| Formula | Symmetry | System | Functional | Remark | Theoretical energy band gap [eV] | measured |
|---|---|---|---|---|---|---|
| TaSnSe4 | P2/m | sheet, 1 layer | optB88-vdW | - | 0.0 | - |
| α-quartz O₂Si | No. 152 | - | HSE06+D3(BJ) | - | 7.6 | band gap = 9.0 eV (quartz, approximate) |
| (010) Al₂GaSb₃ surface | No. 44 | 6.6 Å thick film | HSE06@PBE | - | 0.6 | - |
| (100) beta-Li₂O₄S surface | No. 14 | 8.1 Å thick film | DFT-PBE | - | 5.7 | - |
| GeN₄Si₂ | No. 11 | - | HSE06@PBE | - | 5.4 | - |
| InGaPSb | R3m | (11-20) surface, 4.2 Å film | HSE06+D3(BJ) | - | 2.1 | - |
| α-CsPbI3 | Pm-3m | - | SCAN | - | 1.5 | - |
| AuAg9Bi2 | Cmmm | - | DFT (r2SCAN) | - | 0.0 | - |
| (111) α-Ge surface | - | d_slab = 13.3 Å, hydrogen termination | HSEsol | - | 0.9 | - |
| ordered In₀.₅Ga₀.₅N | No. 156 | - | B3PW91 | - | 1.7 | In0.5Ga0.5N (alloy, wurtzite, P63mc): band gap = 1.75 eV (film, 295 K, optical absorption) |
| W4Mo | Fmmm | - | revPBE | - | 0.0 | - |
| Ge₂PtZr | No. 31 | - | DFT (r2SCAN) | - | 0.0 | - |
| Zn2Sn2Se3Te3 | Cm | - | PBEsol+D3(BJ) | - | 0.0 | - |
| CaWO4 | I41/a | (001) surface, 5.8 Å film | DFT-PBE | - | 4.2 | - |
| (001) KO₂Sb surface | No. 15 | 4.6 Å thick film | DFT-PBEsol | - | 2.3 | - |
| (100) AlAsIn₂P₂ surface | No. 44 | 8.3 Å thick film | hybrid DFT (HSE06) | doubtful: the k-points may have missed a band edge, or a crossing of bands | 2.2 | - |